With RPBE, we obtain for orthorhombic AgCu5Al2 (Amm2, no. 38) (remark: doubtful: the k-mesh, or the interpolation on it, may be too coarse) a DOS within ~0.2 eV of E_F of 0.309 states/eV per atom. Calculations on an ultrathin sheet of TiSe2 (with the lattice vectors of TiS2) with LDA yield a work function of 5.41 eV. With LDA, we obtain for FeCo9 (P-6m2) (at 3 GPa) a net magnetization of 1.60 μ_B/atom. Calculations on rhombohedral BNbSi2 (R3m, no. 160) (under 8 GPa pressure) with PBEsol yield a DOS within ~0.2 eV of E_F of 0.426 states/eV per atom and a mean Fermi velocity ⟨v_F⟩ of 5.207 10⁵ m/s. With PET-OMAD-S+D3(BJ) (machine-learned potential), we obtain for trigonal Mg2CdZnSe4 (P3m1, no. 156) a volume of 24.8 A^3/atom. With PBE, we obtain for trigonal SnSiO4 (P-3m1, no. 164) (remark: doubtful) a volume of 22.4 A^3/atom. With PBE+U, we obtain for RbCoFeF6 (C2/m) a maximum local spin moment of 4.420 μB. Calculations on hexagonal In2CO (P-6m2, no. 187) with SevenNet-l3i5 (machine-learned potential) yield an E_form of -0.19 eV atom⁻¹. Calculations on monoclinic Sc5YN6 (C2/m, no. 12) with HSE06 yield a calculated band-gap energy of 0.94 eV. Calculations on monoclinic Ge2Sb2Te5 (Cm, no. 8) (uniaxially strained by +1.2% along [010]) with SevenNet-0 (machine-learned potential) yield an energy relative to the unstrained structure of 1.317 meV/atom and a uniaxial stress (tension positive) of 1.077 GPa. Calculations on orthorhombic InAgAu2Sn2 (Immm, no. 71) with PBEsol yield a calculated band-gap energy of 0.00 eV. Calculations on monoclinic Ni3Al4 (C2/m, no. 12) with revPBE (remark: doubtful: it includes the strain energy of another functional's geometry) yield an E_form of -0.38 eV atom⁻¹. With PBEsol, we obtain for rhombohedral ZrTiN2 (R-3m, no. 166) (-1.5% (0001) biaxial strain) an a of 3.056 angstrom, a unit-cell parameter c of 30.78 angstrom, a D_calc of 6.686 g/cm^3, an average distance from each atom to its closest neighbor of 2.165 angstrom, a d_min(N–first shell) of 2.120 angstrom and a largest N–ligand distance in the first coordination shell of 2.244 angstrom. With PBE, we obtain for cubic Ge3N4 (I-43d, no. 220) (-1.5% (110) biaxial strain) a volume of 11.3 A^3/atom. With PBE, we obtain for nickeline (NiAs) (-0.8% (0001) biaxial strain) (remark: without LO-TO splitting) a highest Γ-point phonon frequency of 266 cm^-1. With PBE, we obtain for trigonal CaSnPbCl6 (P312, no. 149) (+2.4% (0001) biaxial strain) a calculated lowest direct bandgap of 2.830 eV. With LDA, we obtain for tetragonal ZrTiO4 (I-4m2, no. 119) a reciprocal of the direction-averaged inverse hole effective mass of 2.543 mₑ. With PET-OMat-S (machine-learned potential), we obtain for tetragonal TlCuZrN2 (P-4m2, no. 115) a lowest zone-center optical phonon frequency (negative if imaginary) of 34.75 cm^-1. With PBE+D3(BJ), we obtain for monoclinic Co5MnO12 (C2/m, no. 12) (remark: doubtful) a maximum local spin moment of 2.367 μB. With PBE+D3(BJ), we obtain for hexagonal ReSSe (P-6m2, no. 187) an a of 3.152 angstrom, a unit-cell parameter c of 12.37 angstrom, a D_calc of 9.281 g/cm^3 and an average distance from each atom to its closest neighbor of 2.466 angstrom. With GW (G0W0@PBE), we obtain for alpha-LiAlO2 a calculated lowest direct bandgap of 9.354 eV. With TPSS, we obtain for orthorhombic PtPdSi2 (Pmn21, no. 31) (-2% (001) biaxial strain) a DOS within ~0.2 eV of E_F of 0.295 states/eV per atom. Calculations on an ultrathin sheet of As2Te3 (biaxially strained in plane by +2.4%) with PBE yield an effective mass of electrons of 0.10 mₑ. Calculations on triclinic YSc2InN4 (P1, no. 1) with PBE (remark: doubtful: it includes the strain energy of another functional's geometry) yield an E_form of -1.25 eV atom⁻¹. With LDA, we obtain for 3C-SiC (uniaxial [001] strain of +2.4%, laterally clamped) an effective mass of electrons of 0.30 mₑ. In the lab, unstrained SiC (zincblende, F-43m) shows an electron mass of 0.31 m_e. With LDA, we obtain for Li2TaSbO6 (R3) a volume of 10.2 A^3/atom. With PBEsol, we obtain for CuAu-type NiPt a DOS within ~0.2 eV of E_F of 1.531 states/eV per atom, a mean Fermi velocity ⟨v_F⟩ of 3.215 10⁵ m/s, a spin polarization ratio near the Fermi energy of -40.94 %, a Voigt–Reuss–Hill shear modulus of 103.3 GPa, an E_Hill of 272.2 GPa and a c12 of 159.3 GPa. With PBEsol, we obtain for monoclinic Pb2MnS3 (C2/m, no. 12) (under biaxial strain of +1.6% in the (100) plane, other dimensions fixed) an average distance from each atom to its closest neighbor of 2.774 angstrom, a d_min(S–first shell) of 2.619 angstrom and a largest S–ligand distance in the first coordination shell of 2.982 angstrom. With PBEsol, we obtain for monoclinic Ag3Cu5O4 (Cm, no. 8) (uniaxially strained by +1.6% along [001]) (remark: doubtful: the gap is so narrow that the bands may be inverted) a reciprocal of the direction-averaged inverse hole effective mass of 0.514 mₑ. Calculations on Mg4TiSiO8 (P3m1) with TPSS (remark: doubtful) yield an effective mass of electrons of 9.33 mₑ. With HSE06@PBE, we obtain for CdH2O2 (P-3m1) (+1.5% uniaxial strain along [11-20]) a calculated band-gap energy of 3.26 eV. Experimentally, CdH2O2 (P-3m1) has a band gap of 4.45 eV (nanostructure, 40 nm, optical absorption). Calculations on cubic double perovskite Sr2ZnWO6 (under 8 GPa pressure) with PBE yield a lowest zone-center optical phonon frequency (negative if imaginary) of -155.0 cm^-1.